| Formula | Space group | System | Method | Remark | Result | experimental value |
|---|---|---|---|---|---|---|
| tetragonal Ca2IrNiO6 | I4/m | - | PBEsol | without LO-TO splitting | highest optical phonon frequency at Γ 671 cm^-1 | - |
| K2LiIrBr6 | P-3m1 | - | PBEsol | - | theoretical smallest valence-to-conduction band gap at the same k-point 1.633 eV | - |
| hexagonal WRh3 | P6_3/mmc | - | r2SCAN+rVV10 | - | mean atomic volume 13.9 Å3/atom | volume = 14.00 Å³/atom (diffraction) |
| cubic Ru7Al | Fm-3m | - | r2SCAN | - | mean atomic volume 13.6 Å3/atom | - |
| Y2AlInBr8 | P-1 | - | GW (G0W0@r2SCAN) | - | theoretical bandgap 3.42 eV | - |
| tetragonal ScZrIr2 | P4/mmm | - | r2SCAN | - | theoretical density 12.56 g/cm^3; mean nearest-neighbor separation 2.820 Å; lattice constant a 3.142 Å; lattice constant c 6.975 Å; mean distance between the iridium site and the 8 closest atoms 2.824 Å | - |
| chalcopyrite ZnSiSb2 | - | - | PBEsol | - | electron effective mass m* 0.15 m_0 | - |
| orthorhombic TiNb5 | Cmmm | under an applied pressure of 7.5 GPa | SevenNet-l3i5 (machine-learned potential) | - | lowest zone-centre optic mode frequency (negative when imaginary) 90.33 cm^-1 | - |
| monoclinic Cs2Cd2SPo2 | C2/m | +2% [001] uniaxial strain | B1WC | - | theoretical smallest valence-to-conduction band gap at the same k-point 1.774 eV | - |
| orthorhombic Rh2Sn3Pb | Fmm2 | under an applied pressure of 12 GPa | r2SCAN-L | - | N(E) within ~0.2 eV of E_F 0.378 states/eV per atom | - |
| BaSrNb2O6 | Fm-3m | at 7.5 GPa | PBEsol | without LO-TO splitting | highest optical phonon frequency at Γ 792 cm^-1 | - |
| orthorhombic ordered MgAl2.5In0.5 | C222 | - | PET-OMat-S (machine-learned potential) | - | Voigt–Reuss–Hill shear modulus 23.02 GPa; polycrystalline Young's modulus (Hill) 60.85 GPa; max. Γ phonon freq. (computed cell) 291.6 cm^-1; ν_VRH 0.322; longitudinal sound velocity v_l (polycrystalline) 5.196 km s⁻¹; polycrystalline transverse sound velocity 2.664 km s⁻¹ | - |